DFT results

PET-OMat-S+D3(BJ) (machine-learned potential) run on Zr3GeO8 (I-42m) finished: volume per atom = 11 Å3/atom [experiment: volume 10.91 Å³/atom (diffraction)]
LAK run on Cs2NaI3 (P-3m1) finished: CBM effective mass = 0.35 m0
PET-OMAD-S (machine-learned potential) run on Cd2Hg3S3Se2 (R3m) finished: elastic stiffness constant C44 = 11.29 GPa, Poisson's ratio (Hill) = 0.383, longitudinal sound speed in the polycrystalline material = 3.294 km s⁻¹, transverse sound velocity v_t of the polycrystalline aggregate = 1.436 km s⁻¹, Debye temperature derived from elastic moduli = 162.1 K
PBE+D3(BJ) run on NbMoS4 (P-6m2), -1% uniaxial strain along [11-20] finished: electronic density of states near the Fermi level (within about 0.2 eV) = 0.424 states/eV per atom, E_strained − E_unstrained = 1.192 meV/atom, σ (uniaxial, tension positive) = -1.940 GPa